Computed values

According to r2SCAN meta-GGA, BaCd$_{2}$FRh (I4/mmm, tetragonal) (remark: the magnetic order is undecided) has a magnetic moment per atom of 0.00 Bohr magnetons per atom. According to r2SCAN meta-GGA, CoNiSi$_{4}$ (R$\bar{3}$m, rhombohedral) has a magnetic moment per atom of 0.00 Bohr magnetons per atom. According to GGA-PBEsol, BPt$_{2}$Rb (P4/mmm, tetragonal) (wavelength: 633, thickness: 10) has a smallest principal value of ħω_p of 1.05 eV, a R(633 nm) of 34 %, a −Re(ε)/Im(ε) at a wavelength of 633 nm of 0.00, a lightness L* of 66, a red–green coordinate a* of 1 and a colour coordinate b* of -4. At the r2SCAN meta-GGA level, BiLiS$_{2}$ (C2/m, monoclinic) shows an electronic contribution to the dielectric constant of 11.45. At the vdW-DF3-opt2 level, Cl$_{2}$O$_{4}$S (C2, monoclinic) shows a magnetic moment per atom of 0.00 Bohr magnetons per atom. At the HSE06 with spin-orbit coupling level, NaAuTe (Cmme) shows a calculated energy gap of 1.88 eV. At the a learned potential, quasi-harmonic to first order, on a structure that the potential relaxed and DFT didn't level, LaPdGe (Imm2) shows a direction-averaged linear CTE at room temperature (MLIP) of 10.0 ppm/°C, an average coefficient of linear thermal expansion between 300 and 1000 K from a machine-learned interatomic potential of 10.3 ppm/°C, a mean Grüneisen constant at room temperature using a machine-learned force field of 1.39, an α$_{V}$ K$_{T}$ (300 K, ML potential) of 2.60 MPa/K, a linear thermal expansion coefficient along the a axis at room temperature from a machine-learning potential of 15.0 ppm/°C and a b-axis CTE at room temperature (ML potential) of 9.7 ppm/°C. At the r2SCAN meta-GGA level, AgK$_{2}$Mg$_{3}$Sb$_{3}$ (P$\bar{6}$2m, hexagonal) shows an atomic volume of 28.2 A^3/atom. At the GGA-PBE level, Cu$_{2}$Ru$_{3}$Ti$_{4}$ (I4/mmm, tetragonal) shows a current spin polarization (I$_{maj}$ − I$_{min}$)/(I$_{maj}$ + I$_{min}$) of 0.0 % and an intermediate-to-minimum plasma frequency ratio of 1.9. According to r2SCAN meta-GGA, BaMgF4 (Cmc21) has a calculated energy gap of 8.00 eV. Experiment gives it an optical gap of 9.5 eV (absorption onset from transmission and excitation spectra). According to a learned potential, on a structure that the potential relaxed and DFT didn't, LaOPdTe (P4/nmm, tetragonal) has a volume of the MLFF-optimized structure without DFT optimization of 20.16 A^3/atom, a MLFF formation energy E$_{form}$ of the MLFF-optimised structure without DFT re-optimisation of -2.105 eV atom⁻¹ and a machine-learned force field energy above the hull of competing phases (MLFF-optimised geometry, not optimised by DFT) of 114 meV per atom. At the r2SCAN meta-GGA level, Br$_{4}$HgLa$_{2}$S$_{2}$ (C2/m, monoclinic) shows an atomic volume of 30.2 A^3/atom. According to r²SCAN+rVV10, ordered BiOBr$_{0.5}$Cl$_{1.5}$ (P2$_{1}$/m, monoclinic) has a magnetic moment per atom of 0.00 Bohr magnetons per atom. At the HSE06 hybrid DFT level, HgNaS$_{3}$Y (P2$_{1}$/m, monoclinic) shows a calculated energy gap of 3.35 eV. According to r2SCAN meta-GGA, La$_{2}$MgO$_{4}$ (I4/mmm, tetragonal) has a calculated direct band gap of 2.98 eV. At the r2SCAN meta-GGA level, BaMgSn (P4/nmm, tetragonal) shows a −Re(ε)/Im(ε) at a wavelength of 555 nm of 0.00, a R(555 nm) of 51 %, a T$_{vis}$ (daylight, 10 nm thick film) of 21 % and a polarised reflectance contrast ΔR at 555 nm of 1 points. At the HSE06 hybrid DFT level, N$_{4}$Na$_{2}$NbV (P4mm, tetragonal) shows a calculated energy gap of 0.73 eV. According to r²SCAN+rVV10, Li$_{24}$O$_{31}$P$_{8}$ (Cm, monoclinic) has a magnetic moment per atom of 0.00 Bohr magnetons per atom. At the r2SCAN meta-GGA level, Zn2GeSe4 (I-42m) shows an electron density-of-states effective mass of 0.94 m_0, an effective electron mass m$_{n}$* in the direction of lowest mass of 0.42 m_0, an effective electron mass m$_{n}$* in the direction of largest mass of 0.74 m_0, an energy separation to the next conduction band at the CBM of 1.32 eV, a m*$_{DOS}$ of holes (r2SCAN) of 4.52 m_0 and a minimum eigenvalue of the hole effective-mass tensor of 0.80 m_0. According to r2SCAN meta-GGA, dolomite-type B$_{2}$CaO$_{6}$Sn has an electron density-of-states effective mass of 0.73 m_0, an effective electron mass m$_{n}$* in the direction of lowest mass of 0.59 m_0, an effective electron mass m$_{n}$* in the direction of largest mass of 1.28 m_0, an energy separation to the next conduction band at the CBM of 2.81 eV, a m*$_{DOS}$,h of 9.80 m_0 and a minimum eigenvalue of the hole effective-mass tensor of 2.48 m_0. According to optB86b-vdW, I$_{4}$O$_{2}$Y$_{2}$Zr (P3m1, trigonal) has an atomic volume of 25.9 A^3/atom. According to HSE06 hybrid DFT, KMgSb (P4/nmm) has an atomic volume of 32.0 A^3/atom. In experiments on it, the volume is 31.65 Å³/atom (diffraction). According to HSE06+D3, I-copper tungsten sulfide (I$\bar{4}$2m, tetragonal) has a magnetic moment per atom of 0.00 Bohr magnetons per atom. According to GGA-PBE, BaIn3 (Pm-3m) (wavelength: 633, thickness: 10) has a smallest principal value of ħω_p of 5.55 eV, a R(633 nm) of 81 %, a −Re(ε)/Im(ε) at a wavelength of 633 nm of 1.76, a lightness L* of 90, a red–green coordinate a* of 4 and a colour coordinate b* of 6.